crystal; symmetry; theory; volume [A^3/atom]; observed
Mg₄La₄BiP₃O₂; Amm2; HSE06; 20.5; -
C₆H₄ClNO₂; P-1; HSE06+D3; 11.2; volume = 11.04 Å³/atom (90 K, diffraction)